First-principles data

ScGa2AlO6 (P-6m2)
functional: r²SCAN+rVV10
conduction-band effective mass: 0.30 m0

hexagonal SnSbF (P-6m2, no. 187)
functional: WC
ΔHf: -0.8 eV/atom

orthorhombic Pd3FeMn2 (Pmmm, no. 47)
functional: PBEsol
remark: not the ground state; doubtful
density of states within about 0.2 eV of the Fermi energy: 0.732 states/eV per atom
degree of spin polarisation around EF: -58.97 %
largest atomic spin magnetic moment: 3.729 μ_B

orthorhombic SnSi3O8 (Immm, no. 71), (001) in-plane biaxial strain of -3%, no out-of-plane cell relaxation
functional: HSE06@PBE
computed minimum direct band gap: 6.166 eV

orthorhombic CoMnP (Pnma, no. 62)
functional: PBEsol
lattice parameter a: 5.772 Å
unit-cell edge length b: 3.413 Å
c-axis length: 6.596 Å
calculated density: 7.403 g cm⁻³
average nearest-neighbor distance ⟨dNN⟩: 2.230 Å
lab value: a = 5.96, b = 3.49, c = 6.717 Å (diffraction, on the paper's own axes)

VZr2NbSi4 (Pmmm)
functional: PET-MAD-S 1.6 (machine-learned potential)
cell volume per atom: 16 Å3/atom

hexagonal MgCsBr3 (P6_3/mmc, no. 194), constrained to the CsCdBr3 lattice
functional: PBE+D3(BJ)
conduction-band effective mass: 0.32 m0

WMo3SSe7, sheet, -1% biaxial strain in its plane
functional: r²SCAN
remark: doubtful
E_vac − E_VBM: 5.6 eV

orthorhombic ZnHgCdS3 (Imm2, no. 44)
functional: PBE
computed bandgap: 0.8 eV

orthorhombic MnZnK2F7 (Imma, no. 74)
functional: r²SCAN
magnetic moment per atom: 0.4 μ_B/atom

ZrHfSi2O8 (Imm2)
functional: r²SCAN
calculated density: 6.145 g cm⁻³
average nearest-neighbor distance ⟨dNN⟩: 1.803 Å
lattice parameter a: 6.375 Å
unit-cell edge length b: 6.415 Å
c-axis length: 5.999 Å
average distance from the Zr site to its 6 nearest neighbors: 2.073 Å

CuCo4AlSe8 (F-43m), -0.5% uniaxial strain along [111]
functional: MACE-MPA-0 (machine-learned potential)
E(ε) − E(0): 0.166 meV/atom
uniaxial stress (tension positive): -0.568 GPa

C15 Pd2Ca, pressure: 8 GPa
functional: r²SCAN
cell volume per atom: 18 Å3/atom

zinc-blende GeC (F-43m, no. 216), -0.75% (110) biaxial strain
functional: PET-OMAD-S (machine-learned potential)
cell volume per atom: 12 Å3/atom

ZnGeN2 (R3m), +1% uniaxial strain along [0001]
functional: PBEsol
lattice parameter a: 3.177 Å
c-axis length: 15.91 Å
calculated density: 5.945 g cm⁻³
average nearest-neighbor distance ⟨dNN⟩: 1.875 Å
distance from zinc to the closest atom in its first coordination shell: 1.962 Å
maximum first-shell Zn–neighbour separation r_max: 2.099 Å

CoAuCu2Sn4 (P2/m)
functional: PBE
density of states within about 0.2 eV of the Fermi energy: 0.485 states/eV per atom